{"formula": "fluorite-type PtSn2", "sg": "Fm-3m", "xc": "PET-OMat-S (machine-learned potential)", "remark": "without LO-TO splitting", "highest Γ-point phonon frequency [cm-1]": 129}
{"formula": "tetragonal Cd2SSe", "sg": "P4/nmm", "xc": "r2SCAN+rVV10", "remark": "without LO-TO splitting", "highest Γ-point phonon frequency [cm-1]": 267}
{"formula": "CuPdSn", "sg": "I4/mmm", "xc": "GGA-PBE", "remark": "without LO-TO splitting", "highest Γ-point phonon frequency [cm-1]": 192}
{"formula": "NiCdZn2O4", "sg": "Cm", "xc": "SevenNet-l3i5 (machine-learned potential)", "remark": "without LO-TO splitting", "highest Γ-point phonon frequency [cm-1]": 484}
{"formula": "Zr2Ti4NbN7", "sg": "R-3m", "xc": "PET-OMAD-S (machine-learned potential)", "remark": "without LO-TO splitting", "highest Γ-point phonon frequency [cm-1]": 605}
{"formula": "Li2Au3H6", "sg": "C2/m", "xc": "optB88-vdW", "remark": "without LO-TO splitting", "highest Γ-point phonon frequency [cm-1]": 2124}
{"formula": "trigonal zinc germanium nitride (ZnGeN2)", "sg": "P3m1", "case": "[11-20] axis strained uniaxially by +1.6%", "xc": "GGA-PBE", "remark": "without LO-TO splitting", "highest Γ-point phonon frequency [cm-1]": 738, "measured": "unstrained ZnGeN2 (Pna21): highest zone-centre phonon 785.9 cm⁻¹ (single crystal, polarized micro-Raman)"}
{"formula": "orthorhombic InGaAsBi", "sg": "Pmm2", "xc": "PET-OMAD-S (machine-learned potential)", "remark": "without LO-TO splitting", "highest Γ-point phonon frequency [cm-1]": 209}
{"formula": "orthorhombic NbTi3Si2Ge2", "sg": "Pmm2", "xc": "PET-OMAD-S (machine-learned potential)", "remark": "without LO-TO splitting", "highest Γ-point phonon frequency [cm-1]": 412}
{"formula": "rock-salt ZrN", "sg": "Fm-3m", "xc": "optB86b-vdW", "remark": "without LO-TO splitting", "highest Γ-point phonon frequency [cm-1]": 494}
{"formula": "orthorhombic Si3GeSn2", "sg": "Imm2", "xc": "LDA", "remark": "without LO-TO splitting", "highest Γ-point phonon frequency [cm-1]": 444}
{"formula": "EuPbTe2", "sg": "R-3m", "xc": "SevenNet-0 (machine-learned potential)", "remark": "without LO-TO splitting", "highest Γ-point phonon frequency [cm-1]": 108}